compound	symmetry	case	method	remark	result	lab value
Cs2NaSbBr6	Fm-3m	-	DFT-PBEsol	-	average volume per atom 35.8 Å3/atom	-
MoP2	C2/m, #12	-	DFT-PBEsol	-	B0 196 GPa	MoP2 (Cmc21): bulk modulus 238 GPa (equation-of-state fit to compression data)
LaPdSi	I4_1md, #109	-	OFR2	-	average volume per atom 21.9 Å3/atom	-
AuSn2	Pnnm, #58	(010) biaxial strain, ε = +4.5%	BEEF-vdW	doubtful: it relaxed to a cell whose proportions differ from the given one's by over 8%	electronic DOS in a window of about ±0.2 eV centered on the Fermi energy 0.458 states/eV per atom; elastic strain energy 4.417 meV per atom; average in-plane stress (tensile positive) 0.260 GPa	-
ordered Cs0.5Rb0.5MgAs	P4mm, #99	-	DFT-HSE06	-	calculated band gap 1.79 eV	-
La4S2TeSeH4	C2/m, #12	(010) biaxial strain, ε = -1.5%	DFT-HSE06	-	calculated band gap 2.64 eV	-
CuHg2AlTe4	Cm, #8	-	MACE-MPA-0 (machine-learned potential)	-	wavenumber of the lowest-lying optical phonon at the Brillouin zone centre (negative if imaginary) 21.74 cm^-1	-
BaSbO3	R-3, #148	-2.25% biaxial strain in (11-20), no Poisson relaxation	SevenNet-0 (machine-learned potential)	-	elastic strain energy 14.63 meV per atom; average in-plane stress (tensile positive) -6.895 GPa	-